According to r2SCAN, Cs2LiPO4 (space group Cmc21) has a vibrational Helmholtz energy A_vib at 50 K of 69 meV/atom, a vibrational Helmholtz energy A_vib at 100 K of 66 meV/atom, a vibrational Helmholtz energy A_vib at 200 K of 50 meV/atom, a vibrational Helmholtz energy A_vib at 298 K of 27 meV/atom, a vibrational Helmholtz energy A_vib at 600 K of -78 meV/atom and a vibrational Helmholtz energy A_vib at 1000 K of -271 meV/atom.
According to r2SCAN, Y2CF2 (space group #164) (remark: without LO-TO splitting) has a maximum zone-center phonon frequency (no LO-TO splitting) of 550 cm-1.
According to r2SCAN, KY(TeO3)2 (space group Pnma) (remark: without LO-TO splitting) has a maximum zone-center phonon frequency (no LO-TO splitting) of 811 cm-1.
According to r2SCAN+SOC, PbHfS3 (space group Pnma) has an intrinsic carrier concentration at 900 K of 9.2e+15 cm⁻³.
At the PBEsol+U level, NiSnF6 (space group #148) (remark: without LO-TO splitting) shows a maximum zone-center phonon frequency (no LO-TO splitting) of 600 cm-1.
At the r2SCAN level, Mg3ZnO4 (space group P4/mmm) shows a (∂E_g/∂T)_V at 300 K of -0.41 meV/K, an electron-phonon zero-point renormalization of the band gap (fixed lattice) of -436 meV and an explicit electron-phonon contribution to the E_g shift at 300 K (zero-point plus thermal) of -484 meV.
According to HSE06+SOC, conduction-band electrons in ordered Mg0.25Zn0.75S (space group #215) has a maximum power factor divided by relaxation time at 300 K of 1.9 ×10¹⁰ W/(m K² s), a maximum power factor divided by relaxation time at 600 K of 5.2 ×10¹⁰ W/(m K² s) and a maximum power factor divided by relaxation time at 900 K of 9.3 ×10¹⁰ W/(m K² s).
At the r2SCAN level, bixbyite-type Tb2O3 (for T = 300 K) shows a κ_L of 13 W/mK, an isotopically pure κ_ph of 13 W/mK, a lattice thermal conductivity κ_L for 100 nm grains of 5.8 W/mK, a thermal diffusivity of the lattice of 5.6 mm²/s, a C_V of 2.23 MJ/(m³ K) and a heat-capacity-weighted relative anharmonic linewidth (% of phonon frequency) of 1.4.
According to r2SCAN, full-Heusler ScPd2Sn has a phonon cut-off frequency ν_max of 230 cm-1, a DOS-weighted average phonon frequency ω_av of 123 cm-1, a Debye temperature from the mean lattice vibrational frequency of 236 K, a width of the widest forbidden frequency range between phonon bands of 45 cm-1, a vibrational energy at 0 K of 22.9 meV/atom and a specific isochoric heat capacity c_v at T = 298 K of 0.256 J/(g K). Experiment gives it a Debye temperature of 277 K (cubic L21 Heusler, ceramic, calorimetric, relaxation calorimetry).
At the HSE06+SOC level, electrons in In4SnS8 (space group R3m) shows a Seebeck coefficient (1e+18 cm⁻³ doping, 300 K) of -259 μV/K, a Seebeck coefficient (1e+19 cm⁻³ doping, 300 K) of -98 μV/K and a Seebeck coefficient (1e+20 cm⁻³ doping, 300 K) of -27 μV/K.
At the r2SCAN+rVV10 level, KPrS2 (space group #166) shows a specific isochoric heat capacity c_v at T = 298 K of 0.385 J/(g K).
At the r2SCAN+rVV10 level, VWSe2S2 (space group #187) (for T = 600 K) shows a κ_L of 26 W/mK, an isotopically pure κ_ph of 28 W/mK, a lattice thermal conductivity κ_L for 100 nm grains of 14 W/mK, a thermal diffusivity of the lattice of 13 mm²/s, a C_V of 2.09 MJ/(m³ K) and a heat-capacity-weighted relative anharmonic linewidth (% of phonon frequency) of 1.0.